[DFT (r2SCAN)] tetragonal Ti₄NbNi (P4/mmm): R(450 nm) = 49 %, R(550 nm) = 59 %, R(633 nm) = 62 %, R(650 nm) = 63 %
[r²SCAN+rVV10] tetragonal Fr₂AuCl₄ (P4/mmm): TN = 24 K, magnetic transition temperature (MFA) = 45 K, Curie-Weiss temperature θCW = -45 K, magnon bandwidth W = 23 meV, spin-wave velocity along the fastest direction = 19 km/s, minimum spin-wave velocity = 1.6 km/s
[DFT (r2SCAN)] rhombohedral BaAu₅In (R3̄m): colour parameter L* = 80, color coordinate a* = 3, b* = 8, chroma (C*ab) = 9
[DFT (r2SCAN)] monoclinic Ti₂GaGe (P2₁/m): average interband ε₂ between 800 and 2500 nm = 28
[DFT (r2SCAN)] tetragonal NiRh₂Ga₃ (P4/mmm): modulus of rigidity = 59.1 GPa, E-modulus = 161 GPa, transverse contraction ratio = 0.36, volumetric mass density = 10.1 g cm⁻³, bulk modulus (K) = 198 GPa, universal anisotropy index A^U = 1.2
[DFT (r2SCAN)] hexagonal Sc₃IrPd₂Al₃ (P6̄2m): EFG tensor eigenvalue Vzz for Sc = -1.17 ×10²¹ V/m², asymmetry parameter η of the Sc EFG tensor = 0.21, Sc quadrupolar coupling constant CQ (absolute value) = 6.22 MHz, max. NQR freq. (Sc) = 1.33 MHz, EFG tensor eigenvalue Vzz for Pd = 4.20 ×10²¹ V/m², asymmetry parameter η of the Pd EFG tensor = 0.00
[r²SCAN+U] beta-nickel oxalate: modulus of rigidity = 47.5 GPa, E-modulus = 116 GPa, transverse contraction ratio = 0.22, volumetric mass density = 3.54 g cm⁻³, bulk modulus (K) = 56.4 GPa, universal anisotropy index A^U = 2.5
[DFT (r2SCAN)] tetragonal W₂SiP (P4mm): EFG tensor eigenvalue Vzz for Si = -0.65 ×10²¹ V/m², asymmetry parameter η of the Si EFG tensor = 0.00, EFG tensor eigenvalue Vzz for P = 1.61 ×10²¹ V/m², asymmetry parameter η of the P EFG tensor = 0.00
[DFT (r2SCAN)] YMg4Pd2 (P42/mnm): n(Y 4d) per atom summed over filled states = 2.1, occupied Y 4d band center relative to the Fermi level = -2.03 eV, n(Pd 4d) per atom summed over filled states = 9.6, occupied Pd 4d band center relative to the Fermi level = -3.34 eV
[DFT (r2SCAN)] MnAu4 (I4/mmm): magnetic moment = 0.00 μ_B/atom [measured: MnAu4 (tetragonal Ni4Mo-type, I4/m): saturation moment per atom 0.82 μB (4 K, SQUID magnetometry)]
[DFT (r2SCAN)] tetragonal Ca₂Pd₃Ga₄Ge (P4̄m2): interband contribution to ε2 at 0.5 eV = 86, interband contribution to ε2 at 0.75 eV = 59, interband contribution to ε2 at 1 eV = 45, interband contribution to ε2 at 1.25 eV = 23, interband contribution to ε2 at 1.5 eV = 17, interband contribution to ε2 at 2 eV = 14
[r²SCAN+rVV10] triclinic C₁₃H₁₂Br₂N₂OZn (P1̄): density of states effective mass for electrons = 8.9 mₑ, electron effective density of states (Nc) at room temperature = 6.6e+20 cm⁻³, energy separation between the two lowest conduction bands = 0.13 eV, hole eff. mass = 4.5 mₑ, hole density-of-states effective mass = 5.6 mₑ, effective valence band density of states (300 K) = 3.3e+20 cm⁻³
[DFT (r2SCAN)] orthorhombic Nb₅Ru₆Cu (Immm): Nb 4d PDOS at EF (states/eV/Nb atom) = 0.72, Ru 4d PDOS at EF (states/eV/Ru atom) = 0.58, Cu 3d PDOS at EF (states/eV/Cu atom) = 0.058
[DFT (r2SCAN)] monoclinic AgAu₄In (C2/m): atomic volume = 18.1 Å³/atom
[r²SCAN+rVV10] tetragonal AgSn₂Se₄ (I4̄): colour parameter L* = 65, color coordinate a* = -11, b* = 0.00, chroma (C*ab) = 11
[r²SCAN+U] Mn2FeTa6O18 (C2/m): n(Mn 3d) per atom summed over filled states = 5.1, centroid of the occupied Mn 3d PDOS (E_VBM = 0) = -2.42 eV, n(Fe 3d) per atom summed over filled states = 6.1, centroid of the occupied Fe 3d PDOS (E_VBM = 0) = -3.27 eV, n(Ta 5d) per atom summed over filled states = 2.3, centroid of the occupied Ta 5d PDOS (E_VBM = 0) = -5.31 eV